Simulation summary

trigonal Mg₂GeO₄ (space group P3̄m1) by PBE -> cell length a 6.066 Å, unit-cell edge length c 4.993 Å
rhombohedral ordered MgS₀.₈Te₀.₂ (space group R3̄m) by PBEsol -> cell length a 3.767 Å, unit-cell edge length c 46.23 Å, ρ 3.308 g cm⁻³, mean NN distance 2.645 Å, shortest interatomic distance 2.620 Å
tetragonal CoFe₂Mn (space group P4mm) by PBEsol -> cell length a 2.784 Å, unit-cell edge length c 5.609 Å, ρ 8.616 g cm⁻³, mean NN distance 2.407 Å, shortest interatomic distance 2.400 Å
CaF2 (space group Fm-3m) by PBEsol -> cell length a 5.425 Å; vs experiment: a = 5.463 Å
trigonal AlGaNAs (space group P3m1), carbon substitutional on nitrogen (1-fold site), with 25% carbon by r2SCAN -> cell length a 3.553 Å, unit-cell edge length c 12.10 Å, mean dopant–nearest-neighbour distance 1.921 Å, atomic volume change ΔΩ/Ω0 -0.591 %
orthorhombic WTiO₅ (space group Pmc2₁) by PBEsol -> cell length a 3.449 Å, b 5.442 Å, unit-cell edge length c 11.94 Å
tetragonal CrTi₃N₄ (space group P4/mmm) by r2SCAN -> cell length a 2.988 Å, unit-cell edge length c 8.430 Å, ρ 5.553 g cm⁻³, mean NN distance 2.090 Å, mean interatomic distance between titanium and its 6 nearest neighbouring atoms 2.114 Å
Au (space group I4/mmm), Mn substituting for Au, under +1.6% of biaxial strain in the (001) plane, 1 in 27 by PBEsol -> cell length a 2.931 Å, unit-cell edge length c 3.920 Å, mean dopant-site bond length (CN = 12) 2.830 Å, atomic volume change ΔΩ/Ω0 -1.022 %
2H-MoTe₂, arsenic substitutional on tellurium, 1 in every 16 substituted by rev-vdW-DF2 -> cell length a 3.532 Å, unit-cell edge length c 13.75 Å, mean dopant-site bond length (CN = 3) 2.546 Å, atomic volume change ΔΩ/Ω0 -2.348 %
tetragonal ordered Si₁.₅Ge₀.₅C (space group I4̄m2), gallium substitutional on silicon (next to 4 C), 1 in every 15 substituted by PBE -> cell length a 3.286 Å, unit-cell edge length c 15.03 Å, mean dopant-site bond length (CN = 4) 2.090 Å, atomic volume change ΔΩ/Ω0 1.182 %
rhombohedral ordered Sn₀.₁₂₅Si₀.₃₇₅Ge₀.₅ (space group R3m) by PBE -> cell length a 4.062 Å, unit-cell edge length c 39.96 Å
trigonal Ga₃PAsSb (space group P3m1) by PBEsol -> cell length a 4.057 Å, unit-cell edge length c 9.964 Å
hexagonal WSSe (space group P6̄m2) by PBE+D3(BJ) -> cell length a 3.214 Å, unit-cell edge length c 24.93 Å
monoclinic TiBaS₃ (space group Pm) by PBE -> cell length a 4.894 Å, b 4.800 Å, unit-cell edge length c 4.894 Å
InGa3N4 (space group P3m1) by PBEsol -> cell length a 3.263 Å, unit-cell edge length c 10.71 Å
tetragonal Nb₂Ti₂CN₃ (space group I4/mmm), phosphorus substitutional on nitrogen (next to 2 Nb and 4 Ti), 1 in every 12 substituted by LDA -> cell length a 4.343 Å, unit-cell edge length c 8.698 Å, mean dopant-site bond length (CN = 6) 2.343 Å, atomic volume change ΔΩ/Ω0 3.300 %
cubic ordered CdTe₀.₇₅Se₀.₂₅ (space group P4̄3m), phosphorus substitutional on selenium, 1 in every 4 substituted by PBEsol -> cell length a 6.368 Å, mean dopant-site bond length (CN = 4) 2.494 Å, atomic volume change ΔΩ/Ω0 -1.095 %
C49 TiSi₂ by PBE -> cell length a 3.551 Å, b 13.58 Å, unit-cell edge length c 3.582 Å, ρ 4.001 g cm⁻³, mean NN distance 2.507 Å, shortest interatomic distance 2.407 Å; vs experiment: density = 3.85 g/cm³ (C49, X-ray); TiSi2 (Cmcm): a = 3.55, b = 13.49, c = 3.55 Å (film, X-ray diffraction, on the paper's own axes)
trigonal TiZrS₂Se₂ (space group P3m1), arsenic substitutional on selenium (next to 3 Zr), -3% equibiaxial strain parallel to (0001), As doping level 25% by PBE+D3(BJ) -> cell length a 3.456 Å, unit-cell edge length c 11.66 Å, mean dopant-site bond length (CN = 3) 2.785 Å, atomic volume change ΔΩ/Ω0 -0.875 %
Al by r2SCAN -> cell length a 3.994 Å, ρ 2.813 g cm⁻³, mean NN distance 2.824 Å, shortest interatomic distance 2.824 Å; vs experiment: a = 4.05 Å, density = 2.7 g/cm³ (cubic, 293 K)
tetragonal La₃Si₂ (space group P4/mbm), lutetium substitutional on lanthanum (4-fold site), 1 in every 18 substituted by PBE -> cell length a 7.874 Å, unit-cell edge length c 4.472 Å, mean dopant-site bond length (CN = 4) 3.134 Å, atomic volume change ΔΩ/Ω0 -1.002 %
monoclinic Mo₃WS₅Se₃ (space group Pm) by r²SCAN+D3(BJ) -> cell length a 5.568 Å, b 3.218 Å, unit-cell edge length c 12.68 Å
monoclinic Cu₃Ni₂ (space group C2/m) by PBEsol -> cell length a 8.254 Å, b 2.497 Å, unit-cell edge length c 6.116 Å, ρ 9.336 g cm⁻³, mean NN distance 2.463 Å, cell angle beta (conventional cell) 119.6 deg
zinc-blende SiGe (space group F-43m), Sb substituting for Ge, 1 in 16 by PBE -> cell length a 5.624 Å, mean dopant-site bond length (CN = 4) 2.605 Å, atomic volume change ΔΩ/Ω0 1.419 %